formula  space group  case  method  calculated band gap [eV]  measured
monoclinic Pt₄S₅Se₃  Cm  under 4 GPa pressure  PBE+D3(BJ)  0.00  -
tetragonal Cs₂AgBiIBr₅  I4mm  under 2 GPa pressure  DFT (PBE)  1.01  -
rhombohedral Co₂Ni₂Cu  R3m  ε_biax = +1.5% in the (0001) plane  r2SCAN meta-GGA  0.00  -
tetragonal MoOF₂  P4/mmm  under 3 GPa pressure  revPBE  0.00  -
brucite-type H₂NiO₂  -  under 2 GPa pressure  B3LYP  4.58  H2NiO2 (P-3m1) at ambient pressure: band gap 3.5 eV (powder, UV-Vis diffuse reflectance edge)
trigonal W₂SSe₃  P3m1  -  GW (G0W0@PBE)  1.19  -
Li2TaNbO6  R-3  -4.5% biaxial strain in the (11-20) plane  DFT (PBE)  2.74  -
cubic SrLaFeTiO₆  F4̄3m  -  LAK  0.00  -
phenacite-type Ge₃N₄  -  ε_[11̄00] = -1.5%, uniaxial  DFT (PBEsol)  2.20  -
orthorhombic CaHfO₃  Pnma  ε_biax = +1.5% in the (100) plane  GLLB-SC  7.65  -
orthorhombic SiGeC₁₄  Imm2  ε_biax = +3% in the (001) plane  vdW-DF2  1.96  -
orthorhombic Sb₂Se₃  Pnma  ε_[010] = +0.75%, uniaxial  HSE06@PBE  1.18  unstrained Sb2Se3 (orthorhombic, Pnma): band gap 1.2 eV (0 K, approximate)
orthorhombic GeSi₃  Pmn2₁  under biaxial strain of +3% in the (010) plane, other dimensions fixed  GW (G0W0@PBE)  0.89  -
trigonal HfZrS₃Se  P3m1  -  GW (G0W0@PBE)  1.02  -
triclinic Mg₄Hf₂SnSiN₈  P1  -  HSE06@PBE  3.50  -
orthorhombic HfZr₃O₈  Pmm2  -  DFT-LDA  4.00  -
monoclinic NaYC₂O₆  C2  ε_[100] = -1.6%, uniaxial  HSE06@PBE  6.86  -
Ga2Al2SbAs3  P-4m2  -  DFT (PBE)  0.56  -
HfZrO4  P21/m  -  GLLB-SC  7.48  -
monoclinic InGaPAs  Cm  under biaxial strain of +3% in the (001) plane, other dimensions fixed  DFT (PBE)  0.00  -
monoclinic LiBO₂  -  ε_[001] = -1.5%, uniaxial  HSE06@PBE  7.58  unstrained LiBO2 (P21/c): optical gap 7.56 eV (vacuum-UV transmission cutoff)
In4GaAlP6  Cm  -3% uniaxial strain along [100]  DFT (PBEsol)  1.00  -
monoclinic Zr₂SiGeO₈  Cm  -  DFT (PBEsol)  3.40  -
trigonal ScAlN₂  P3m1  -  GW (G0W0@PBE)  4.51  -